First-principles data

Au3NbS2Te2 in Cmm2 | GGA-PBEsol | ΔHf -0.08 eV/atom
NbPtSe4 in P2/m | PBE+D3(BJ) (remark: without LO-TO splitting) | ω_max(Γ) 241 1/cm
O5WZr in Pm | r²SCAN | theoretical lowest direct bandgap 1.343 eV
MgO6Sn5 in Cm, at 3 GPa | PBE+D3(BJ) (remark: without LO-TO splitting) | ω_max(Γ) 579 1/cm
Mo3ReS4Se4 in P3m1, -1% biaxial strain in the (0001) plane | PBE+D3(BJ) | density of states N(E) averaged over approximately EF ± 0.4 eV 0.248 states/eV per atom | E(ε) − E(0) 2.557 meV per atom | average in-plane stress (tensile positive) -2.176 GPa
B2 CdY in Pm-3m | GGA-PBEsol (remark: without LO-TO splitting) | ω_max(Γ) 130 1/cm
As2FMg2Mo in P-6m2 | GGA-PBEsol | theoretical E_gap 0.00 eV
As2Ga2Sr in P2_1/c, -2% biaxial strain in the (001) plane | GGA-PBEsol | first-shell Sr bond distance (max.) 3.930 Å | ε⊥ (normal to the (001) plane) 1.746 %
C2Ge2Si3Sn in P3m1, +2% biaxial strain in the (0001) plane | GGA-PBEsol | density of states N(E) averaged over approximately EF ± 0.4 eV 0.120 states/eV per atom
B31 nickel monosilicide, +3.38% shear strain between [100] and [010] | r²SCAN | density of states N(E) averaged over approximately EF ± 0.2 eV 0.274 states/eV per atom
HfO6SiV in P3m1, at 10 GPa | DFT-LDA | unit-cell parameter a 3.388 Å | unit-cell edge length c 7.795 Å | crystallographic density Dx 7.574 g/cm3 | average nearest-neighbor distance ⟨dNN⟩ 1.908 Å | average nearest-neighbor distance at the 8-coordinate Si site 1.954 Å
chalcopyrite zinc silicon arsenide | PET-OMat-S (machine-learned potential) (remark: without LO-TO splitting) | ω_max(Γ) 382 1/cm
wurtzite copper(I) chloride in P6_3mc | GGA-PBE | atomic volume 20.1 A^3/atom; vs measured: volume 21.25 Å³/atom (diffraction)
CdMg2Se4Zn in Pm, +2% uniaxial strain along [100], other dimensions held | GGA-PBE | average nearest-neighbor distance ⟨dNN⟩ 2.570 Å | shortest Se–neighbor distance in the first coordination shell 2.517 Å | first-shell Se bond distance (max.) 2.710 Å
ZrSnS4 in I-4 | PBE+rVV10L | theoretical lowest direct bandgap 1.564 eV
B3N2P in Amm2 | MACE-MPA-0+D3(BJ) (machine-learned potential) | ΔHf -0.37 eV/atom
Ba2CuHgO4 in P4/mmm, +3% biaxial strain in the (001) plane | GGA-PBEsol | density of states N(E) averaged over approximately EF ± 0.2 eV 0.101 states/eV per atom | E(ε) − E(0) 15.38 meV per atom | average in-plane stress (tensile positive) 4.556 GPa
ordered Ge0.75Si0.25O2 in R-3, -3% biaxial strain in the (10-10) plane | HSE06@PBE | theoretical E_gap 4.05 eV
ordered In0.5Ga0.5P in P3m1, +2.4% biaxial strain in the (0001) plane | GGA-PBEsol | ε⊥ (normal to the (0001) plane) -1.074 %
Ag3Co2Cu11 in P3m1, -2.4% uniaxial strain along [0001], other dimensions held | MACE-MPA-0 (machine-learned potential) | E(ε) − E(0) 5.104 meV per atom | applied uniaxial stress (σ > 0 for tension) -5.330 GPa
MoSSe, ultrathin sheet, +2% biaxial strain in its plane | rSCAN | theoretical lowest direct bandgap 1.416 eV
TaNb2P3 in P-6m2 | DFT-LDA | density of states N(E) averaged over approximately EF ± 0.2 eV 0.218 states/eV per atom
SbScSe4Sn, ultrathin sheet | GGA-PBEsol | in-plane ⟨Y2D⟩ 86.68 N/m
MoN3W2 in R3, +1.6% biaxial strain in the (0001) plane | GGA-PBEsol | unit-cell parameter a 5.103 Å | unit-cell edge length c 18.79 Å | crystallographic density Dx 11.89 g/cm3 | average nearest-neighbor distance ⟨dNN⟩ 1.976 Å | shortest W–neighbor distance in the first coordination shell 1.971 Å | first-shell W bond distance (max.) 2.070 Å
CaGeO6V2 in Cc | PBE+U | magnetic moment 0.40 μB/atom
BaCaMn2Bi4 in P4mm, +2% biaxial strain in the (100) plane | r²SCAN (remark: not the ground state) | DOS spin polarization near EF -20.97 % | max. atomic spin moment ms 4.127 μ_B
MnMoN2 in P-6m2 | GGA-PBE (remark: not the ground state) | atomic volume 9.6 A^3/atom
ordered Sc0.8In0.2N in I4/m, -1% biaxial strain in the (001) plane | r²SCAN | atomic volume 11.6 A^3/atom
Al4NbSb4Sc2V in C222, -0.8% biaxial strain in the (010) plane | GGA-PBEsol | unit-cell parameter a 9.041 Å | b-axis lattice constant 9.413 Å | unit-cell edge length c 5.278 Å | crystallographic density Dx 6.127 g/cm3 | average nearest-neighbor distance ⟨dNN⟩ 2.778 Å | shortest Al–neighbor distance in the first coordination shell 2.775 Å
2H-SiC in P63mc, -0.75% biaxial strain in the (10-10) plane | GFN1-xTB (tight binding) | theoretical lowest direct bandgap 4.235 eV; vs measured: unstrained SiC (cubic, F-43m): smallest direct gap 6.0 eV (300 K)
AlAuMg in F-43m | r²SCAN (remark: without LO-TO splitting) | ω_max(Γ) 268 1/cm
Ba2Al4AsP3 in P21, -1% uniaxial strain along [100] | PET-OMat-S (machine-learned potential) | E(ε) − E(0) 0.506 meV per atom | applied uniaxial stress (σ > 0 for tension) -0.618 GPa